We ran G₀W₀@r²SCAN on galena (lead sulphide) (Fm-3m, No. 225) (based on the r²SCAN-rVV10 crystal structure) and found that its calculated band gap is 1.0 eV. In the lab, it shows a band gap of 0.41 eV (direct).
When zircon-type yttrium orthoarsenate is calculated with LAK, the calculated band gap is 4.9 eV.
When CdSc2S4 (Fd-3m) is calculated with vdW-DF2, the calculated band gap is 1.0 eV. Experimentally, CdSc2S4 (Fd-3m) has a band gap of 2.3 eV (spinel).
When Ruddlesden-Popper distrontium titanate (I4/mmm, No. 139) (structure from r2SCAN relaxation) is calculated with r²SCAN0, the calculated band gap is 4.6 eV. In the lab, it shows a band gap of 3.25 eV (powder, photoelectrochemical photocurrent spectrum).
When In2Na2SiS6 (Cc, No. 9) (structure from r2SCAN relaxation) is calculated with PBE0, the calculated band gap is 4.2 eV. Experiment gives it a band gap of 3.27 eV (monoclinic).
When alpha-manganese(II) molybdate (C2/m, No. 12) is calculated with PBE0, the calculated band gap is 4.6 eV.
We ran r²SCANh on Ga2EuSe4 (Fddd, No. 70) and found that its calculated band gap is 1.5 eV.
We ran rVV10 on TeI4 (I41/amd) and found that its calculated band gap is 1.2 eV.
When CsLiSO4 (Pnma) is calculated with vdW-DF3-opt2, the calculated band gap is 5.3 eV.
We ran HSE06 on spinel cadmium thioindate and found that its calculated band gap is 2.3 eV. Experimentally, it has a band gap of 2.3 eV (thiospinel, powder, UV-vis/NIR diffuse reflectance).
We ran r²SCANh on Ta2Ba3Se9 (P21/c, No. 14) (based on the r²SCAN-rVV10 crystal structure) and found that its calculated band gap is 2.0 eV. Experiment gives it a band gap of 1.6 eV (monoclinic Ba3TM2Se9 type, powder, 298 K, UV-vis diffuse reflectance).
We ran mBJ on Nd4InSbS9 (P43212) (on the r2SCAN structure) (remark: 4f levels left out) and found that its calculated band gap is 2.9 eV. Measurements on Nd4InSbS9 (tetragonal) find a band gap of 2.12 eV.
When OsSe2 (Pa-3) is calculated with MS2, the calculated band gap is 0.0 eV.
When Ti10SrBa9O30 (P4, No. 75) is calculated with r²SCAN, the calculated band gap is 2.2 eV.
When potassium cyanide (KCN) (Pmmn, No. 59) is calculated with BEEF-vdW, the calculated band gap is 5.4 eV.
When rock-salt scandium mononitride (Fm-3m, No. 225) is calculated with optB88-vdW, the calculated band gap is 0.0 eV. Experiment gives it a band gap of 1.2 eV (rock salt, ARPES).
We ran r²SCAN+D4 on MoNa3O4Cl (P4/nmm, No. 129) and found that its calculated band gap is 4.8 eV.
When monoclinic magnesium tungsten oxide is calculated with PBEsol, the calculated band gap is 3.4 eV. Experiment gives MgWO4 (P2/c) a band gap of 4.06 eV (wolframite, monoclinic).
When ilmenite nickel titanium oxide (R-3, No. 148) is calculated with vdW-DF-cx, the calculated band gap is 1.0 eV.
When Nb2K3AsSe11 (Cc, No. 9) (based on the r²SCAN-rVV10 crystal structure) is calculated with PBEsol-1/2, the calculated band gap is 1.4 eV.
When CdCs2Ge3Se8 (P212121, No. 19) (based on the r²SCAN-rVV10 crystal structure) is calculated with r²SCANh, the calculated band gap is 2.4 eV. Experimentally, it has a band gap of 2.49 eV (orthorhombic).
When orthorhombic lanthanum rhodium oxide (structure from r2SCAN relaxation) is calculated with G₀W₀@PBE, the calculated band gap is 1.2 eV. Experiment gives LaRhO3 (Pnma) a band gap of 1.35 eV.
We ran HSEsol on YCd4O10B3 (Cm, No. 8) and found that its calculated band gap is 3.8 eV.
When spinel tricobalt tetraoxide is calculated with HSE06+D3 (remark: D3 may have made this false), the calculated band gap is 3.5 eV.